First-principles data

compound	symmetry	system	theory	theoretical bandgap energy [eV]	experiment
LuAlCO	P63mc	-	DFT-PBEsol	1.32	-
Ag2LaAs2	P-3m1	-	DFT-r2SCAN	0.00	-
InGa3S4Te2	P1	-	DFT-HSE06	2.47	-
hexagonal nickel(II) sulfide	-	-	HSEsol	0.00	band gap 0.15 eV (hexagonal NiAs-type, low-temperature phase, single crystal, optical reflectivity)
In2AlGaSe4	C2	on the lattice of In2AlGaS4	DFT-HSE06	0.00	-
Sn2TiS2Se4	P-3m1	-	CAM-B3LYP	3.17	-
rutile tin dioxide	-	+1.5% shear strain between [001] and [110]	DFT-HSE06	2.79	unstrained SnO2 (P42/mnm): band gap 3.5 eV (approximate)
α-magnesium chloride	-	+3.6% shear strain between [1-100] and [11-20]	HSE06+D3	7.03	unstrained MgCl2 (R-3m): band gap 9.2 eV
Al4GaN5	R-3m	-	DFT-HSE06	4.76	-
In4PNSb2	Amm2	-	HISS	0.00	-
VTl2F4	I4/mmm	+2.4% biaxial strain in the (001) plane, other dimensions held	HISS	2.25	-
Sn3PbSi2	Imm2	+2.4% biaxial strain in the (100) plane	DFT-HSE06	0.00	-